Calculated properties

Within mBJ, Li2TaNbO6 [P4/mmm] (remark: doubtful) is found to have an electron band mass of 0.52 mₑ.

Within rigid-ion Morse (force field), TiSiO4 [I-4] is found to have a bulk modulus K of 109 GPa.

Within RPBE, HgBa2CdO4 [P4/mmm] is found to have an electronic density of states near the Fermi level (within about 0.2 eV) of 0.100 states/eV per atom.

tetragonal BaTiO3 [P4mm] (-0.5% biaxial strain in the (001) plane) was studied in rigid-ion Morse (force field) (remark: doubtful), where its volume per atom equals 12.8 Å³ per atom. In the lab, unstrained BaTiO3 (P4mm) shows a volume of 12.85 Å³/atom (diffraction).

Within PBE+U, Fe2MnAs2O10 [Fddd] is found to have a maximum atom-resolved spin moment of 4.620 μ_B.

Within GW (G₀W₀@LDA), Li2Be2GeS [P4mm] is found to have a calculated minimum direct band gap of 1.495 eV.

ordered Sn0.125Si0.875 [Pm] (+1.5% biaxial strain parallel to (100), zero out-of-plane strain) was studied in GFN1-xTB (tight binding) (remark: doubtful: the gap is so narrow that the bands may be crossed or inverted), where its calculated minimum direct band gap equals 0.242 eV.

Within PBE, CsKCr4As4 [C2/m] (under 2 GPa pressure) is found to have a calculated electronic band gap of 0.00 eV.